- VMoNi4 (Pmmn): vdW-DF-cx (remark: doubtful: it includes the strain energy of another functional's geometry) E<sub>f</sub> -0.19 eV per atom
- MnCo2Pb (Fm-3m): PBEsol N(E) within ~0.2 eV of E<sub>F</sub> 0.378 states/eV per atom, average v<sub>F</sub> 5.136 10⁵ m/s, spin polarisation of the electronic states near the Fermi level 62.68 %, maximum site-projected spin moment 3.119 Bohr magnetons
- orthorhombic lithium hydrosulfide (LiHS) (Pmc2<sub>1</sub>, orthorhombic): DD-r2SCANH theoretical minimum direct energy gap 6.016 eV
- orthorhombic V<sub>3</sub>Rh<sub>3</sub>Co<sub>2</sub> (Immm, orthorhombic): PBEsol N(E) within ~0.2 eV of E<sub>F</sub> 1.119 states/eV per atom, spin polarisation of the electronic states near the Fermi level 3.67 %, maximum site-projected spin moment 0.437 Bohr magnetons
- triclinic C<sub>4</sub>H<sub>12</sub>I<sub>4</sub>N<sub>2</sub> (P-1, triclinic), at a pressure of 3 GPa: r2SCAN volume per atom 12.7 Å³ per atom [experimental value: C4H12I4N2 (P-1) at ambient pressure: volume = 14.74 Å³/atom (295 K, diffraction)]
- trigonal Cd<sub>6</sub>SSe<sub>4</sub>Te (P3m1, trigonal): r2SCAN E<sub>f</sub> -0.60 eV per atom
- trigonal RuPt<sub>6</sub>Ag<sub>3</sub> (P3m1, trigonal): PBEsol+DMFT max. long-lived d moment (PM state) 0.298 Bohr magnetons, max. instantaneous d moment 1.643 Bohr magnetons, quasiparticle mass renormalization 1.062
- trigonal Sc<sub>2</sub>In<sub>3</sub>YN<sub>6</sub> (P3m1, trigonal): PBEsol static dielectric constant ε<sub>0</sub> 43.3
- D019 Fe<sub>3</sub>Ga (P6<sub>3</sub>/mmc, hexagonal), uud spin arrangement: r2SCAN N(E) within ~0.2 eV of E<sub>F</sub> 1.010 states/eV per atom, spin polarisation of the electronic states near the Fermi level 23.84 %, maximum site-projected spin moment 2.568 Bohr magnetons [experimental value: Fe3Ga (Fm-3m): ordered moment = 1.5 μB (for Fe, 298 K, site A)]
- rhombohedral Co<sub>5</sub>Pd<sub>3</sub> (R3m, rhombohedral), ferromagnetically ordered: PBEsol volume per atom 12.2 Å³ per atom
- Pd3Bi (I4/mmm): PBEsol E<sub>f</sub> -0.24 eV per atom
- tetragonal NbW<sub>3</sub>Co<sub>8</sub> (P-4m2, tetragonal): SevenNet-l3i5 (machine-learned potential) modulus of rigidity (Hill average) 82.18 GPa, E<sub>VRH</sub> 224.6 GPa, elastic constant C<sub>11</sub> 447.2 GPa, elastic constant C<sub>12</sub> 175.2 GPa, elastic constant C<sub>13</sub> 218.7 GPa, elastic constant C<sub>33</sub> 398.7 GPa
- Hg4Zn2SeTe5 (Cm): WC (remark: doubtful: it includes the strain energy of another functional's geometry) E<sub>f</sub> -0.19 eV per atom
- tetragonal Na<sub>2</sub>InBO<sub>4</sub> (I-4, tetragonal): TASK theoretical band gap 4.27 eV
- BaMgPb (P4/nmm): HSE06 elastic constant C<sub>33</sub> 45.07 GPa, elastic constant C<sub>44</sub> 18.53 GPa, Hill-averaged Poisson ratio 0.215, speed of sound (longitudinal, polycrystalline) 3.109 km/s, v<sub>t</sub> (polycrystal) 1.874 km/s, elastic-constant Debye temperature T<sub>D</sub> 190.0 K
- orthorhombic CrCu<sub>2</sub> (Pnma, orthorhombic): vdW-DF (remark: not the ground state; doubtful) N(E) within ~0.4 eV of E<sub>F</sub> 0.901 states/eV per atom